DFT results

When Sr4Te3 in R-3m is calculated with r2SCAN (remark: without LO-TO splitting), the highest phonon wavenumber at q = 0 (without LO–TO splitting) is 151 1/cm.
When SrNiAgZn2 in Cmcm is calculated with MACE-MPA-0 (machine-learned potential) (remark: without LO-TO splitting), the highest phonon wavenumber at q = 0 (without LO–TO splitting) is 186 1/cm.
We ran HSE06 on Hf2ZnN in R-3m ((0001) biaxial strain, ε = -2.4%) (remark: without LO-TO splitting) and found that its highest phonon wavenumber at q = 0 (without LO–TO splitting) is 568 1/cm.
We ran r2SCAN on Sc6O in P-31m (external pressure of 1.5 GPa) (remark: without LO-TO splitting) and found that its highest phonon wavenumber at q = 0 (without LO–TO splitting) is 372 1/cm.
We ran r2SCAN on CuSc2O in R3m ((0001) biaxial strain, ε = -1.5%) (remark: without LO-TO splitting) and found that its highest phonon wavenumber at q = 0 (without LO–TO splitting) is 380 1/cm.
When Ga7P3AsSb3 in R3m is calculated with r2SCAN (remark: without LO-TO splitting), the highest phonon wavenumber at q = 0 (without LO–TO splitting) is 361 1/cm.
When ordered Sr1.5Ca0.5Cu in P4/mmm is calculated with HSE06 (remark: without LO-TO splitting), the highest phonon wavenumber at q = 0 (without LO–TO splitting) is 125 1/cm.
When Pb2SrS3 in Immm is calculated with HSE06 (remark: without LO-TO splitting), the highest phonon wavenumber at q = 0 (without LO–TO splitting) is 217 1/cm.
We ran r2SCAN on ZrNbCr4 in F-43m (remark: without LO-TO splitting) and found that its highest phonon wavenumber at q = 0 (without LO–TO splitting) is 380 1/cm.
When ZnGa2Se4 in P-42m is calculated with HSE06 (remark: without LO-TO splitting), the highest phonon wavenumber at q = 0 (without LO–TO splitting) is 274 1/cm. Experimentally, ZnGa2Se4 (alloy, I-42m) has a highest zone-centre phonon of 265.3 cm⁻¹ (Raman).
We ran PBE0 on orthorhombic V2O5 in Pmmn (uniaxial ε_[010] = +4.5%, ε⊥ = 0) (remark: doubtful: it relaxed to a cell whose proportions differ from the given one's by over 8%; without LO-TO splitting) and found that its highest phonon wavenumber at q = 0 (without LO–TO splitting) is 1134 1/cm. Measurements on unstrained V2O5 (Pmmn) find a highest zone-centre phonon of 992 cm⁻¹ (Raman spectroscopy).
When KGeO6I in P312 (uniaxial [1-100] strain of +2.4%) is calculated with PBEsol (remark: without LO-TO splitting), the highest phonon wavenumber at q = 0 (without LO–TO splitting) is 689 1/cm.
We ran PET-OMAD-S (machine-learned potential) on Pb3CdSe2Te2 in R-3m (remark: without LO-TO splitting) and found that its highest phonon wavenumber at q = 0 (without LO–TO splitting) is 143 1/cm.
When SrFe2Sb2 in P-3m1 is calculated with HSE12s (remark: doubtful: it relaxed to a cell whose proportions differ from the given one's by over 8%; without LO-TO splitting), the highest phonon wavenumber at q = 0 (without LO–TO splitting) is 217 1/cm.
When BSi2As in I-42d (at 1.5 GPa) is calculated with LDA (remark: without LO-TO splitting), the highest phonon wavenumber at q = 0 (without LO–TO splitting) is 766 1/cm.
We ran PBEsol on NbCo3Al2 in P4/mmm (remark: without LO-TO splitting) and found that its highest phonon wavenumber at q = 0 (without LO–TO splitting) is 386 1/cm.